First-principles data

We ran r2SCAN meta-GGA on Mn2Co3Ge (P-3m1) (at 6 GPa) and found that its elastic constant C13 is 122.7 GPa, its elastic constant C33 is 466.0 GPa, its elastic constant C44 is 106.7 GPa, its maximum atom-resolved spin moment is 3.129 μ_B, its ν_H is 0.278 and its aggregate compressional wave velocity V_P is 6.750 km/s. We ran r2SCAN meta-GGA on AgAl2S4 (P-42m) (+0.5% biaxial strain in the (001) plane) and found that its calculated energy band gap is 0.00 eV. We ran TM on Mg2Pt9Ir (P4/mmm) (remark: doubtful) and found that its ΔE_f is -0.32 eV atom⁻¹. We ran PET-OMat-S+D3(BJ) (machine-learned potential) on Rb2PdH6 (Fm-3m) and found that its V/N is 16.6 Å³ per atom. When phosphorus (R-3m) (+1.2% uniaxial strain along [0001]) is calculated with DFT-LDA, the V/N is 22.0 Å³ per atom. In experiments on unstrained P (Cmce), the volume is 19.03 Å³/atom (293 K, diffraction). When Ga2TeSe2 (P1) (+2.4% biaxial strain in the (001) plane) is calculated with SevenNet-l3i5+D3(BJ) (machine-learned potential), the V/N is 27.8 Å³ per atom. In experiments on unstrained Ga2TeSe2 (I41md), the volume is 28.26 Å³/atom (diffraction). When PdTe5 (C2/m) is calculated with r2SCAN meta-GGA (remark: doubtful: it relaxed to a cell whose proportions differ from the given one's by over 8%), the V/N is 29.9 Å³ per atom. We ran HSE06 hybrid DFT on In8Al2As8BiSb (Pm) and found that its calculated lowest direct band-gap energy E_dir is 0.167 eV. We ran DFT-LDA on cubic BaNbO3 (at 2 GPa) and found that its bulk elastic modulus is 213 GPa. When MgIr2Sn2 (Pmmn) is calculated with PET-MAD-S 1.6 (machine-learned potential), the ΔE_f is -0.35 eV atom⁻¹. When Sc6S2Se2Te5 (C2/m) (at 1 GPa) is calculated with rev-vdW-DF2, the calculated lowest direct band-gap energy E_dir is 0.537 eV. We ran PET-OMAD-S (machine-learned potential) on rock salt lutetium bismuthide (Fm-3m) (-1% uniaxial strain along [001]) (remark: without LO-TO splitting) and found that its ω_max(Γ) is 107 1/cm.